Simulation summary

LiLuHf4Zr15O39 (P1) by r²SCAN → bulk modulus 189 GPa
Ni2AlSi (P21) by r²SCAN → bulk modulus 191 GPa
Ga3PSe3 (C222_1) by r2SCAN+rVV10 → bulk modulus 52 GPa
Ir7Si4 (R-3m) by r²SCAN → bulk modulus 271 GPa
SnNb3O6 (P6_3) by r²SCAN → bulk modulus 92 GPa
AgMg3Pd(PO4)3 (C2/c) by r2SCAN+rVV10 → bulk modulus 132 GPa
PbGe2O6 (P-31m) by r2SCAN+rVV10 → bulk modulus 196 GPa
rhombohedral indium oxide by r²SCAN → bulk modulus 176 GPa [observed: bulk modulus = 176 GPa (powder, room-temperature X-ray diffraction in a diamond anvil cell)]